Calculated properties

We ran r2SCAN-L on rhombohedral GaCu2RuSc4 in R-3m (remark: doubtful: it includes the strain energy of another functional's geometry) and found that its formation energy from the elements is -0.48 eV atom⁻¹.
We ran PET-MAD-S 1.6+D3(BJ) (machine-learned potential) on orthorhombic RbKBr2F2 in Cmmm (1/1 superlattice) and found that its atomic volume is 24.8 A^3/atom.
When monoclinic V2BiInO8 in P2/c (2/2 superlattice) is calculated with DFT (PBEsol), the threshold energy for strong absorption (10 per micrometer) is 2.339 eV, the reflectivity at 589 nm is 26.94 %, the refractive index at 589 nm is 3.150, the extinction coefficient k at 589 nm is 0.156 and the refractive index at 193 nm is 2.222.
When Hf2Sn in I4/mmm is calculated with HSEsol, the atomic volume is 21.2 A^3/atom.
When trigonal Sr2Ag2PBi in P3m1 is calculated with DFT (PBEsol), the atomic volume is 25.9 A^3/atom.
We ran MACE-MPA-0 (machine-learned potential) on rhombohedral Cu2SiGeAs2S2 in R3m (1/1 superlattice) and found that its formation energy from the elements is -0.26 eV atom⁻¹.
We ran DFT (PBEsol) on trigonal RuPd in P-3m1 (2/2 superlattice) and found that its DOS within ~0.4 eV of EF is 1.124 states/eV per atom.
When monoclinic U2SOTe2 in P21/m (2/2 superlattice) is calculated with DFT (r2SCAN) (remark: doubtful: the cell isn't fully relaxed), the atomic volume is 23.9 A^3/atom.
When orthorhombic Pd2B in Pnnm is calculated with hybrid DFT (HSE06), the Debye characteristic temperature from elastic data is 344.0 K.
When tetragonal SnAlAg2Co4 in P4/mmm (2/2 superlattice) is calculated with DFT (PBEsol) (remark: doubtful), the c is 12.73 Å.
We ran PET-OMat-S (machine-learned potential) on tetragonal RhCoBaAs2 in I-4m2 and found that its bulk modulus is 62 GPa.
When a 2D slab of Sb2SSe2 (parallel-stacked bilayer, Se on top of S) is calculated with r2SCAN+D3(BJ), the CBM depth below vacuum is 4.84 eV.
We ran WC on tetragonal MgSr3Se4 in P4/mmm and found that its harmonic mean of the directional hole effective masses is 0.419 m₀.
When tetragonal SnCa2BaO in P4/mmm is calculated with MACE-MPA-0+D3(BJ) (machine-learned potential), the formation energy from the elements is -1.62 eV atom⁻¹.
We ran r2SCAN+rVV10 on tetragonal Cr4BC in P4/nbm (1/1 superlattice) and found that its DOS within ~0.4 eV of EF is 0.767 states/eV per atom.
When orthorhombic Pt2CoFe in Pmm2 is calculated with EAM (force field), the bulk modulus is 221 GPa.
We ran HSE06+D3 on a 2D slab of Te2As2S (parallel-stacked bilayer, Te on top of As) and found that its valence band maximum below the vacuum level is 5.07 eV.
We ran DFT (r2SCAN) on LaLuV2O8 in I-4m2 (1 + 1 superlattice) and found that its formation energy from the elements is -3.28 eV atom⁻¹.
When rhombohedral Y2CS in R3m is calculated with DFT (PBEsol), the formation energy from the elements is -1.29 eV atom⁻¹.
We ran hybrid DFT (HSE06) on rhombohedral Sn2Nb3Hf3 in R-3 (2/2 superlattice) and found that its formation energy from the elements is -0.25 eV atom⁻¹.
When La2PdPtGa2N2 in P21/m (2 + 2 superlattice) is calculated with DFT (r2SCAN), the atomic volume is 17.6 A^3/atom.
When orthorhombic CuIrTi2Zr2 in Pmm2 (2/2 superlattice) is calculated with DFT-LDA, the DOS within ~0.4 eV of EF is 0.856 states/eV per atom.
We ran TASK on tetragonal BiGaInAs in P-4m2 (2/2 superlattice) and found that its calculated band gap is 0.00 eV.
When monoclinic Cu2ScLaCa2Se6 in Pm (1/1 superlattice) is calculated with DFT (PBEsol) (remark: doubtful), the electron band mass is 0.49 m₀.
We ran DFT (PBEsol) on trigonal sodium titanium disulfide (NaTiS2) in P-3m1 and found that its atomic volume is 17.6 A^3/atom. Measurements on NaTiS2 (R-3m) find a volume of 17.87 Å³/atom (diffraction).
We ran OFR2 on monoclinic BiHg2SbAs2 in Pm (1/1 superlattice) (remark: doubtful: it includes the strain energy of another functional's geometry) and found that its formation energy from the elements is 0.07 eV atom⁻¹.
When trigonal Sn2Zn3Co2Mg in P3m1 is calculated with DFT (PBEsol), the formation energy from the elements is -0.07 eV atom⁻¹.
We ran SevenNet-l3i5 (machine-learned potential) on tetragonal cobalt digermanide (CoGe2) in I4/mcm and found that its formation energy from the elements is -0.17 eV atom⁻¹.
We ran DFT (r2SCAN) on tetragonal Ga2ZnIr4Fe in P4/mmm and found that its DOS within ~0.4 eV of EF is 0.199 states/eV per atom, its spin polarization near the Fermi level is 13.50 %, its Voigt–Reuss–Hill shear modulus is 108.1 GPa, its E_VRH is 283.5 GPa, its elastic stiffness constant C11 is 404.8 GPa and its elastic stiffness constant C12 is 154.5 GPa.
We ran DFT (PBEsol) on rhombohedral GaAg2Ba in R-3m and found that its atomic volume is 25.6 A^3/atom.
When In2S in R-3m is calculated with hybrid DFT (HSE06), the formation energy from the elements is -0.30 eV atom⁻¹.
When monoclinic AuAgV in C2/m (2/2 superlattice) is calculated with LAK, the DOS within ~0.4 eV of EF is 0.539 states/eV per atom.